## half-Heusler MgPtSb, neutral V_Pt, 24-atom simulation cell, with respect to the elemental phases
PET-MAD-S 1.6 (machine-learned potential) results
formation enthalpy: 1.76 eV

## 1T-SnSe2 (P-3m1), sheet, 4 layers
PBE+D3(BJ) results
conduction band minimum below the vacuum level: 5.27 eV
lab value: SnSe2 (P-3m1): electron affinity 5.18 eV (n-type)

## TaNbC2 (P-6m2)
r2SCAN meta-GGA results
cell volume per atom: 13.1 Å3/atom

## MgSn2O3 (C2/m), sheet, 2 layers
PET-OMat-S+D3(BJ) (machine-learned potential) results
cleavage energy E_cl: 0.38 J/m2

## ordered In0.75Ga0.25N (Cm), Cd_Ga, (001) biaxial strain ε = +1.2% (a {10-11} plane of the underlying hexagonal structure), substituted fraction 1/4
PET-MAD-S 1.6+D3(BJ) (machine-learned potential) results
energy of substitution: 2.56 eV

## wurtzite gallium arsenide (P6_3mc), (11-20) face, 6.1 Å thin film
DFT (PBE) results
IP: 5.32 eV
lab value: GaAs (F-43m): ionisation energy 5.4 eV

## vacancy-ordered double perovskite cesium hexachlorostannate (Fm-3m), (110) face, 3.7 Å thin film
HSE06@PBE results
calculated min. direct gap: 4.522 eV
lab value: bulk Cs2SnCl6 (cubic vacancy-ordered perovskite, Fm-3m): optical gap 4.4 eV (powder, optical absorption)

## ZrTi2 (P6/mmm)
DFT (PBE) results
remark: doubtful: it includes the strain energy of another functional's geometry
formation energy from the elements: 0.04 eV per atom